Simulation summary

At the PBEsol level, Zn3AlO4 in I-42m shows a volume of 11.7 Å³/atom.
According to r2SCAN, ordered Nb<sub>0.4</sub>Ta<sub>0.6</sub> in C2/m, No. 12 has a volume of 18.1 Å³/atom.
According to BLYP, GaNbO4 in I-4 has a volume of 25.1 Å³/atom. As measured, GaNbO4 (C2) has a volume of 12.59 Å³/atom (diffraction).
According to PBEsol, Cu2HgSnS4 in I-42m (-0.8% uniaxial strain along [100]) has a volume of 20.8 Å³/atom.
According to PET-OMat-S (machine-learned potential), ZrRhAu2 in P4/mmm has a volume of 17.5 Å³/atom.
At the PBEsol level, lanthanum palladium oxide (La<sub>4</sub>Pd<sub>3</sub>O<sub>8</sub>) in I4/mmm, No. 139 shows a volume of 14.3 Å³/atom.
At the LDA level, SrZnIn<sub>2</sub>Sn intermetallic in I4mm, No. 107 shows a volume of 24.9 Å³/atom.
At the LDA level, Hf2ZnN in P63/mmc (at 1.5 GPa) shows a volume of 14.7 Å³/atom.
According to PBEsol, beryllium cadmium mercury telluride (Be<sub>2</sub>CdHgTe<sub>4</sub>) in I-4, No. 82 has a volume of 27.3 Å³/atom.
According to AM05, YZrZn4 in F-43m has a volume of 17.2 Å³/atom.
At the PET-OMAD-S (machine-learned potential) level, CaIn<sub>2</sub>GaAl intermetallic in I-4m2, No. 119 shows a volume of 23.9 Å³/atom.
According to HSE06, SrZnC<sub>2</sub>O<sub>6</sub> in R-3, No. 148 (+1.5% biaxial strain in the (10-10) plane) has a volume of 11.9 Å³/atom.
According to SevenNet-0 (machine-learned potential), vanadium boride (VB<sub>2</sub>) in R-3m, No. 166 (-0.8% uniaxial strain along [0001]) has a volume of 8.5 Å³/atom. In the lab, unstrained VB2 (P6/mmm) shows a volume of 7.82 Å³/atom (diffraction).
At the PBEsol level, Cd<sub>6</sub>S<sub>5</sub>Se in P31m, No. 157 shows a volume of 25.2 Å³/atom.
At the HISS level, K<sub>2</sub>CaCdBiSb in I2<sub>1</sub>2<sub>1</sub>2<sub>1</sub>, No. 24 shows a volume of 35.9 Å³/atom.
At the PET-OMat-S (machine-learned potential) level, Ag<sub>2</sub>CdSiSeTe<sub>3</sub> in Cm, No. 8 (-3.6% biaxial strain in the (100) plane) shows a volume of 29.6 Å³/atom.